DFT results

Formula, Symmetry, Case, measured, Functional, Remark, Result
zinc-blende ZnO, -, -, "ZnO (P63mc): volume = 11.90 Å³/atom (293 K, diffraction)", rigid-ion Morse (force field), -, average volume per atom 11.7 A^3/atom
La2Sn2O7, Fd-3m, +1.5% shear strain between [001] and [110], "unstrained La2Sn2O7 (pyrochlore, Fd-3m): band gap = 4.5 eV", PBE0, -, calculated energy gap 5.19 eV
C4H14Br2CoN2O6, P21/c, on the lattice of C4H14Cl2CoN2O6, -, GGA-PBEsol, without LO-TO splitting, highest Γ-point phonon frequency 3379 1/cm
Y2S3, P-3m1, -, -, LDA+SOC, -, G_Hill 20.38 GPa; E_VRH 56.19 GPa; C11 105.8 GPa; C12 71.80 GPa; C13 63.63 GPa
InGa3Al2N6, C222, -1% biaxial strain in the (001) plane, -, LDA, -, average volume per atom 11.4 A^3/atom
C10H6Cl2N2S2, P-1, at 3 GPa, -, DD-RSH-CAM, -, calculated direct band gap 4.284 eV
AsNS2F6, C2/m, at 4 GPa, -, r²SCAN+D3(BJ), -, calculated direct band gap 2.288 eV
gamma-Cu3Sn, -, at 16 GPa, "Cu3Sn (D0_3, Fm-3m) at ambient pressure: a = 6.117 Å; Cu3Sn (orthorhombic Cu3Ti type, Pmmn) at ambient pressure: density = 8.9 g/cm³", r²SCAN, -, lattice constant a 5.890 angstrom; crystallographic density D_x 10.06 g cm⁻³; avg. NN distance r_NN 2.550 angstrom; shortest Sn–neighbor distance in the first coordination shell 2.550 angstrom; longest Sn–X distance (X = first-shell neighbor) 2.550 angstrom; volume strain ε_V -9.403 %
HfSeI2, R3m, -, -, vdW-DF2, without LO-TO splitting, highest Γ-point phonon frequency 283 1/cm
VNiSi3, P2/m, on the lattice of HfNiSi3, -, HSE, -, magnetic moment 0.41 μ_B/atom
YSc2ZnN, P4/mmm, -, -, HSE, -, B_0 103 GPa
MnF6, R-3, -, -, HSE12, -, magnetic moment 0.14 μ_B/atom
CaLa2Ag6, P6/mmm, "-2.4% uniaxial strain along [11-20], other dimensions held", -, HSE, -, calculated energy gap 0.00 eV
Sr2HgSn, P4/mmm, P4/mmm order with 33% unlike pairs, -, PET-OMAD-S (machine-learned potential), -, energy relative to the ordered Fm-3m structure 58.93 meV/atom
Cu2AuSn, Cmmm, on the lattice of Cu2InSn, -, GGA-PBEsol, doubtful, Fermi-surface average of v_F 8.855 10⁵ m/s
Bi8Te3, R-3m, -, -, GFN1-xTB (tight binding), -, G_Hill 29.85 GPa; E_VRH 78.28 GPa; C11 113.8 GPa; C12 36.34 GPa; C13 59.84 GPa; C33 82.91 GPa